| formula | space group | system | experiment | functional | remark | result |
|---|---|---|---|---|---|---|
| SnSe<sub>2</sub> (tin diselenide) | - | 2D sheet, two stacked monolayers, same orientation, selenium above deeper-lying selenium | - | PBE+D3(BJ) | - | ionization potential (IP) 5.9 eV |
| cubic Zn<sub>4</sub>MgHf | F-43m | superlattice period 1 + 1 | - | PBE | - | crystallographic density D<sub>x</sub> 7.743 g/cm^3; mean nearest-neighbour distance 2.735 Å; lattice constant a 7.358 Å; mean Mg–neighbor distance (16 nearest neighbors) 3.086 Å; mean Hf–neighbor distance (16 nearest neighbors) 3.082 Å |
| tetragonal NiIrRu<sub>2</sub> | I4/mmm | - | - | r2SCAN | doubtful: it includes the strain energy of another functional's geometry | ΔE<sub>f</sub> 0.1 eV per atom |
| GaN | P63/mmc | - | GaN (P63mc): hole mass = 0.6 m_e (density-of-states) | GLLB-SC | - | orientationally averaged effective hole mass (harmonic average) 0.478 m₀ |
| orthorhombic AuCsO | Cmcm | - | AuCsO (I4/mmm): volume = 26.54 Å³/atom (diffraction) | SevenNet-0 (machine-learned potential) | - | average volume per atom 32 Å^3/atom |
| InS (indium monosulfide) | - | 2D sheet, bilayer, 0° twist, S at the hollow site | - | LDA | - | theoretical direct band gap 1.221 eV |
| monoclinic AgLiF | P2/m | superlattice period 1 + 1 | - | PBEsol | - | mean Ag–neighbor distance (3 nearest neighbors) 2.751 Å; mean Li–neighbor distance (3 nearest neighbors) 1.819 Å |
| MoWS2Se2 | P-6m2 | 1 + 1 superlattice | MoWS2Se2 (alloy, P63/mmc): optical gap = 1.74 eV (nanostructure, UV-Vis absorbance) | HSE06@PBE | - | theoretical bandgap 1.2 eV |
| monoclinic ordered Hf<sub>0.5</sub>Zr<sub>0.5</sub>Ge<sub>0.5</sub>Si<sub>0.5</sub>O<sub>4</sub> | P2 | superlattice period 2 + 2 | - | r2SCAN | - | ΔE<sub>f</sub> -3.1 eV per atom |
| BiSbSTe<sub>2</sub> | - | 2D sheet, bilayer, parallel stacking, Te over Sb | - | r²SCAN+D3(BJ) | doubtful | CBM depth below vacuum 5.5 eV |
| orthorhombic NiCoFePd | Pmmm | - | - | MACE-MPA-0 (machine-learned potential) | - | bulk modulus B 181 GPa |
| PdCo4 | C2/m | - | - | MACE-MPA-0 (machine-learned potential) | - | ΔE<sub>f</sub> 0.1 eV per atom |
| cubic PtInNb<sub>6</sub> | Pm-3 | superlattice period 1 + 1 | - | LDA | - | DOS near E<sub>F</sub> (about ±0.4 eV) 1.162 states/eV per atom |
| MoSeTe | - | 2D sheet, bilayer, parallel stacking, Te over Se | - | LDA | - | theoretical bandgap 0.8 eV |
| trigonal VTaCN | P3m1 | - | - | r2SCAN | - | average volume per atom 10 Å^3/atom |
| MoS2 | - | sheet | - | r²SCAN+rVV10 | - | CBM depth below vacuum 4.2 eV |
| tetragonal ordered ThSi<sub>0.5</sub>Ge<sub>0.5</sub>Te | P4/nmm | superlattice period 2 + 2 | - | SevenNet-0 (machine-learned potential) | - | ΔE<sub>f</sub> -1.0 eV per atom |
| trigonal ordered ZnSe<sub>0.25</sub>S<sub>0.25</sub>Te<sub>0.5</sub> | P3m1 | superlattice period 1 + 1 | - | PET-OMat-S (machine-learned potential) | - | average volume per atom 26 Å^3/atom |
| trigonal ordered CuAl<sub>0.5</sub>In<sub>0.5</sub>O<sub>2</sub> | P3m1 | superlattice period 1 + 1 | - | LDA | doubtful: it includes the strain energy of another functional's geometry | ΔE<sub>f</sub> -1.5 eV per atom |
| C15 Ir<sub>2</sub>Y | Fd-3m | - | formation enthalpy = -178.2 kJ/mol (powder, direct synthesis calorimetry at 1473 K) | rSCAN | doubtful: it includes the strain energy of another functional's geometry | ΔE<sub>f</sub> -0.9 eV per atom |
| BiSnSbTe<sub>4</sub> | - | 2D sheet, 180°-twisted bilayer, Te-on-Bi stacking | - | rVV10 | - | theoretical bandgap 0.5 eV |
| monoclinic Sn<sub>4</sub>CuAgNiCo | Pm | superlattice period 2 + 2 | - | PBEsol | doubtful: the k-mesh, or the interpolation on it, may be too coarse | DOS near E<sub>F</sub> (about ±0.4 eV) 0.508 states/eV per atom |
| InTe (indium monotelluride) | - | 2D sheet, bilayer, 0° twist, Te at the hollow site | - | PBE+D3(BJ) | - | binding energy per unit area between the two layers 0.304 J/m^2 |
| B1 barium selenide | - | - | band gap = 3.58 eV | PBEsol | - | theoretical bandgap 1.8 eV |